AcAlS3 (Pnma) | r²SCAN | volume 21.3 Å³/atom
RbAgCdTe2 (Cccm) | HSE06+D3 | magnetic moment 0.00 μB/atom
half-Heusler ScPtSb (F-43m) | PBEsol | density 9.56 g/cm³ | energy above competing phases -235 meV/atom
Sc4Zr5 (P-6m2) | r²SCAN | volume 23.3 Å³/atom
2H-MoS2, carriers: electrons | a model fitted to full electron-phonon transport (PBEsol, on bands fitted to HSE06's, with spin-orbit coupling) | best power factor with electrons, as a mean over directions, by a model fitted to full matrix elements 53 μW/(cm K²)
CsZnScS3 (Cmcm) | PBEsol | strength of the strongest infrared line 1053 km/mol per formula unit | strength per volume of all the infrared lines 17.90 km/mol per Å³ | share of the strongest infrared line in the strength of all 41 % | highest vibration at Γ, without the longitudinal shift 343 cm⁻¹
HgCdO2 (R-3m) | DD-r2SCANH with spin-orbit coupling | excess of the least direct gap over the band gap by DD-r2SCANH 0.02 eV
Sc6OsTe2 (P-62m) | r2SCAN+rVV10 | magnetic moment 0.00 μB/atom
ordered Ba0.5Sr0.5F2 (I4_1/amd) | HSE06 | computed least direct gap 8.92 eV
NbCuSi (Pnma), (013) surface | r²SCAN | surface energy 2.24 J/m2
Cr2TiV2O10 (Pm) | r2SCAN+U | largest atomic moment 2.39 μB | magnetisation 0.00 T | lead of parallel spins over the best other order -8 meV per magnetic atom
CsRb2VTe4 (P2_12_12_1) | r2SCAN+rVV10 | formation energy -0.95 eV/atom
V8C7 (Fm-3m) | r²SCAN | formation energy -0.56 eV/atom
InAsS (P21/m) | r2SCAN+rVV10 | width of the hyperbolic range of photon energy 0.00 eV | chroma C* 1 | lightness L* 73 | redness a* -1 | yellowness b* 0.0 | share of sunlight that a flat surface absorbs 57 %
Fe2Se3S (P21), (100) surface, no spin | r2SCAN+rVV10 | surface energy 1.24 J/m2
(031)-oriented MnNi2Ge3 surface (Pnma) | r²SCAN | surface energy 1.27 J/m2
Ta3Zn3C (Fd-3m) | r²SCAN | density 12.58 g/cm³ | energy above competing phases -26 meV/atom | cohesive energy 5.52 eV/atom | states at Fermi level 0.32 per eV per atom
NbGe (Cmcm) | r²SCAN | density 8.22 g/cm³ | energy above competing phases 185 meV/atom | cohesive energy 5.43 eV/atom | states at Fermi level 0.65 per eV per atom
CoGaB2O6 (C2/c) | r2SCAN+U | bulk modulus 272 GPa
Sb6Te2Se (R-3m) | HSE06 | computed band gap 0.00 eV
Li2BaSiSe4 (I-42m) | HSE06 | computed band gap 2.81 eV [experimental value: band gap 2.47 eV (tetragonal)]
ordered Zr0.75Ti0.25O2 (I-42m) | r2SCAN+rVV10 | formation energy -3.68 eV/atom
(0001)-oriented Bi6CdTe4 surface (P-3m1) | r2SCAN+rVV10 | surface energy 0.21 J/m2
HoCo2B2 (I4/mmm) | r²SCAN (remark: 4f levels left out) | computed band gap 0.00 eV
Li3Ti3Ta2Co5Ge5 (R3m) | r²SCAN | magnetic moment 0.00 μB/atom
perovskite KCuF3 (I4/mcm) | r²SCAN | volume 13.3 Å³/atom [experimental value: volume 13.48 Å³/atom (diffraction)]
Mg6Pd3Sn (P4/mmm) | PBEsol | density 5.24 g/cm³ | energy above competing phases 55 meV/atom | states at Fermi level 0.39 per eV per atom
HgGe6SiSbAs (Imm2) | r2SCAN, with independent particles | film's extinction coefficient k at 365 nm 2.27 | film's refractive index n at 365 nm 3.87
NaLi2In3Se3S3 (I2_12_12_1) | r2SCAN+rVV10 | shear modulus 13 GPa | Young's modulus 34 GPa
Li6Zn13O16 (P-43n) | HSE06 | computed band gap 3.17 eV
Ba3Al2Ge3 (P-62m) | r²SCAN | field gradient Vzz at Al 3.16 10²¹ V/m² | asymmetry η of the gradient at Al 0.00 | quadrupole coupling of ²⁷Al 11.20 MHz
Li5Ag3Ti4O12 (C2/m) | HSE06 | computed least direct gap 3.37 eV | computed band gap with spin-orbit coupling 3.36 eV | density 4.90 g/cm³ | energy above competing phases 4 meV/atom